DFT results

Crystal & Symmetry & System & expt. & Functional & Remark & Calculated band gap [eV] \\
\hline
Ba₂HgSb₂ & Cmc2₁ & - & - & DFT-HSE06 & - & 0.5 \\
BaTiO₃ & C2 & - & BaTiO3 (tetragonal perovskite): band gap = 3.2 eV (approximate value) & DFT-r2SCAN & - & 2.5 \\
SrCa2P2 & P-3m1 & - & - & r2SCAN+rVV10 & - & 1.9 \\
K₂TiO₃ & Cmcm & - & - & DD-r2SCANH & - & 6.9 \\
Rb₄PdC₁₆Cl₆ & Pm & - & - & r2SCAN+rVV10 & - & 0.0 \\
CaNiO₃ & P6₃mc & - & - & DFT-r2SCAN & - & 1.7 \\
NaAgI₂ & P4/mmm & - & - & DFT-HSE06 & - & 2.0 \\
MnSiP₂ & I-42d & - & - & DFT-HSE06 & - & 2.2 \\
SmTaON₂ & Pnma & - & - & DFT-PBE & 4f levels left out & 0.9 \\
B₂CN₂ & P3m1 & - & - & DFT-HSE06 & - & 0.1 \\
ZnBeSi₂O₆ & C222 & - & - & DFT-HSE06 & - & 6.0 \\
RbPtP & P6₃/mmc & - & - & r2SCAN+rVV10 & - & 0.0 \\
Cs₄PtAu₂ & I-42d & - & - & DFT-HSE06 & - & 2.0 \\
PaF₅ & P4/n & - & - & DFT-HSE06 & - & 5.8 \\
Cs₄BaAs₂ & C2/c & - & - & DFT-PBE & - & 0.0 \\
Sr2Nb5O10 & Amm2 & - & - & DFT-r2SCAN & - & 0.0 \\
V₃SeI₇ & P3m1 & - & - & DFT-HSE06 & - & 1.1 \\
Cd3BeS4 & I-42m & - & - & r2SCANh & - & 2.8 \\
MgZn2BeTe4 & I-4 & - & - & r2SCAN+rVV10 & - & 2.4 \\
NaRhO2 & Fd-3m & start: r²SCAN & NaRhO2 (R-3m): band gap = 1.8 eV (298 K, UV-vis diffuse reflectance) & GW (G0W0@r2SCAN) & - & 3.0 \\
Cs₂CoMnO₄ & I-4 & - & - & r2SCAN+rVV10 & - & 0.2 \\
Ti₄V₂Cu₃ & I4/mmm & - & - & DFT-PBE & - & 0.0 \\
CaNiO₂ & Fd-3m & - & - & r2SCAN+U & - & 3.7 \\
Ba2La2Cu2Tc2O11 & P4/mmm & - & - & r2SCAN+rVV10 & - & 0.0 \\
SrAu₂S₂ & I4₁/amd & - & - & DFT-HSE06 & - & 2.4 \\
Li₃FePdO₅ & C2/m & - & - & r2SCAN+U & - & 1.2 \\
Pt₂PdSi & Imma & - & - & DFT-r2SCAN & - & 0.0 \\
μ-Ta₆Fe₇ & - & - & - & DFT-r2SCAN & - & 0.0 \\
CaWO₄ & I4₁/amd & - & - & DFT-HSE06 & - & 6.0 \\
VCrIr6 & Fm-3m & - & - & DFT-PBEsol & - & 0.0 \\
K₂BaHfO₄ & P2/c & - & - & DD-r2SCANH with spin-orbit coupling & - & 6.1 \\
Li₂SiO₃ & Cc & - & - & DFT-HSE06 & - & 7.2 \\